We ran HSE06 on CsBaP7 [P21/m] and found that its computed least direct gap is 2.34 eV.
In experiments on Ba1 N2 Si1 (Cmce), the optical gap is 4.1 eV (roughly, at an unstated temperature). We ran HSE06 on Ba1 N2 Si1 [Cmce] and found that its computed least direct gap is 4.30 eV.
We ran HSE06 on Cu1 Ge1 I3 [P3m1] and found that its computed least direct gap is 1.49 eV.
We ran HSE06 on H4 Li3 Na1 [Cmmm] and found that its computed least direct gap is 4.58 eV.